L12 Fe3Ge by GGA-PBEsol => density of states within about 0.4 eV of the Fermi level 0.931 states/eV per atom, spin polarisation near the Fermi level -52.16 %, largest spin moment on one atom 2.140 μB; vs expt.: ordered moment 2.2 μB (for Fe, magnetization and Mossbauer spectroscopy)
hexagonal Au3Ag2In intermetallic (space group P-6m2), neutral In antisite on the Ag site, supercell of 24 atoms by HSE12s => density of states within about 0.4 eV of the Fermi level 0.236 states/eV per atom
rhombohedral Pb2CGe (space group R3m), N at the C position, x_N = 25% by GGA-PBEsol => density of states within about 0.4 eV of the Fermi level 0.333 states/eV per atom
θ-Al2Cu (space group I4/mcm), Ir at the Cu position, x_Ir = 25% by HSE06 hybrid DFT => density of states within about 0.4 eV of the Fermi level 0.332 states/eV per atom
Mo4Fe3 (space group Cmmm) by HSE06 hybrid DFT => density of states within about 0.4 eV of the Fermi level 0.621 states/eV per atom, largest spin moment on one atom 2.922 μB
tetragonal La2SeS (space group P4/mmm), P at the S position, 1 of 8 replaced by r2SCAN meta-GGA => density of states within about 0.4 eV of the Fermi level 0.565 states/eV per atom
tetragonal titanium oxide (Ti4O5) (space group I4/m), Cd at the Ti position, x_Cd = 25% by r2SCAN meta-GGA => density of states within about 0.4 eV of the Fermi level 0.339 states/eV per atom
La3Cu (space group P4/mmm), Gd substituting for La (12-fold site), 1 in 24 by LDA+U+SOC => density of states within about 0.4 eV of the Fermi level 1.274 states/eV per atom, net spin moment of the cell 7.888 μB, largest spin moment on one atom 7.034 μB, largest orbital moment on one atom, in size 0.002 μB